DFT results

wurtzite InP (P63mc)
functional: CHGNet 0.3.0 (machine-learned potential)
arithmetic mean of the Voigt and Reuss shear moduli: 11.35 GPa
isotropic Young's modulus in the Voigt–Reuss–Hill (VRH) scheme: 31.11 GPa
elastic stiffness constant C<sub>11</sub>: 54.08 GPa
elastic stiffness constant C<sub>12</sub>: 36.14 GPa
elastic stiffness constant C<sub>13</sub>: 30.55 GPa
elastic stiffness constant C<sub>33</sub>: 56.67 GPa
experiment: InP (F-43m): Young's modulus = 86 GPa; InP (zincblende, F-43m): shear modulus = 36.5 GPa (isotropic polycrystal average)

YGa<sub>2</sub>AlN<sub>4</sub> (Cm, No. 8)
functional: PET-MAD-S 1.6 (machine-learned potential)
arithmetic mean of the Voigt and Reuss shear moduli: 61.49 GPa
isotropic Young's modulus in the Voigt–Reuss–Hill (VRH) scheme: 163.6 GPa

Sn (I4/mmm, No. 139)
functional: DFT-LDA
remark: doubtful
arithmetic mean of the Voigt and Reuss shear moduli: 18.43 GPa
isotropic Young's modulus in the Voigt–Reuss–Hill (VRH) scheme: 48.27 GPa
elastic stiffness constant C<sub>11</sub>: 61.97 GPa
elastic stiffness constant C<sub>12</sub>: 31.56 GPa
elastic stiffness constant C<sub>13</sub>: 28.72 GPa
elastic stiffness constant C<sub>33</sub>: 80.39 GPa
experiment: Sn (I41/amd): shear modulus = 20.8 GPa, Young's modulus = 44.3 GPa (298 K, commercially pure)

L12 Fe<sub>3</sub>Ni
functional: EAM (force field)
remark: doubtful: the cell is unstable against strain in DFT
arithmetic mean of the Voigt and Reuss shear moduli: 38.30 GPa
isotropic Young's modulus in the Voigt–Reuss–Hill (VRH) scheme: 104.4 GPa
elastic stiffness constant C<sub>11</sub>: 137.6 GPa
elastic stiffness constant C<sub>12</sub>: 121.6 GPa
elastic stiffness constant C<sub>44</sub>: 92.84 GPa
Poisson's ratio (Voigt–Reuss–Hill average): 0.363

CaCdAsBr (Pmm2, No. 25)
functional: GGA-PBE
arithmetic mean of the Voigt and Reuss shear moduli: 5.47 GPa
isotropic Young's modulus in the Voigt–Reuss–Hill (VRH) scheme: 14.84 GPa
Poisson's ratio (Voigt–Reuss–Hill average): 0.358
longitudinal sound velocity v<sub>l</sub> (polycrystalline): 2.659 km s⁻¹
transverse acoustic velocity v<sub>T</sub> in polycrystalline form: 1.251 km s⁻¹

CuFe<sub>5</sub>Se<sub>6</sub> (P-3m1, No. 164)
functional: SevenNet-l3i5 (machine-learned potential)
arithmetic mean of the Voigt and Reuss shear moduli: 17.49 GPa
isotropic Young's modulus in the Voigt–Reuss–Hill (VRH) scheme: 49.29 GPa
elastic stiffness constant C<sub>11</sub>: 131.2 GPa
elastic stiffness constant C<sub>12</sub>: 83.53 GPa
elastic stiffness constant C<sub>13</sub>: 61.98 GPa
elastic stiffness constant C<sub>33</sub>: 137.6 GPa

Mg2AsBr (R3m)
functional: vdW-DF
arithmetic mean of the Voigt and Reuss shear moduli: 10.52 GPa
isotropic Young's modulus in the Voigt–Reuss–Hill (VRH) scheme: 27.97 GPa
elastic stiffness constant C<sub>11</sub>: 57.95 GPa
elastic stiffness constant C<sub>12</sub>: 30.67 GPa
elastic stiffness constant C<sub>13</sub>: 13.66 GPa

Zn3PbSeSTe2 (Cm)
functional: PET-OMat-S (machine-learned potential)
arithmetic mean of the Voigt and Reuss shear moduli: 13.13 GPa
isotropic Young's modulus in the Voigt–Reuss–Hill (VRH) scheme: 35.13 GPa
Poisson's ratio (Voigt–Reuss–Hill average): 0.338
longitudinal sound velocity v<sub>l</sub> (polycrystalline): 3.077 km s⁻¹
transverse acoustic velocity v<sub>T</sub> in polycrystalline form: 1.522 km s⁻¹
elastic-constant Debye temperature T<sub>D</sub>: 167.2 K

HfZn (Pm-3m, No. 221)
functional: optB88-vdW
arithmetic mean of the Voigt and Reuss shear moduli: 45.25 GPa
isotropic Young's modulus in the Voigt–Reuss–Hill (VRH) scheme: 120.0 GPa
elastic stiffness constant C<sub>11</sub>: 142.8 GPa
elastic stiffness constant C<sub>12</sub>: 100.6 GPa
elastic stiffness constant C<sub>44</sub>: 75.00 GPa
Poisson's ratio (Voigt–Reuss–Hill average): 0.326

Cs<sub>2</sub>SnF<sub>6</sub> (P-3m1, No. 164)
functional: GGA-PBEsol
arithmetic mean of the Voigt and Reuss shear moduli: 13.21 GPa
isotropic Young's modulus in the Voigt–Reuss–Hill (VRH) scheme: 34.04 GPa
elastic stiffness constant C<sub>11</sub>: 49.68 GPa
elastic stiffness constant C<sub>12</sub>: 20.94 GPa
elastic stiffness constant C<sub>13</sub>: 17.24 GPa

SnSi3O8 (C2)
functional: SevenNet-l3i5+D3(BJ) (machine-learned potential)
arithmetic mean of the Voigt and Reuss shear moduli: 24.36 GPa
isotropic Young's modulus in the Voigt–Reuss–Hill (VRH) scheme: 49.42 GPa

rock-salt SnS
functional: DFT-LDA
arithmetic mean of the Voigt and Reuss shear moduli: 36.26 GPa
isotropic Young's modulus in the Voigt–Reuss–Hill (VRH) scheme: 91.81 GPa
elastic stiffness constant C<sub>11</sub>: 169.1 GPa
elastic stiffness constant C<sub>12</sub>: 13.58 GPa
elastic stiffness constant C<sub>44</sub>: 20.53 GPa
Poisson's ratio (Voigt–Reuss–Hill average): 0.266
experiment: SnS (Pnma): shear modulus = 23.11 GPa (polycrystal, 97% dense, ultrasonic speeds), Young's modulus = 39.6 GPa (ultrasonic pulse echo), Poisson's ratio = 0.37 (ultrasonic pulse echo)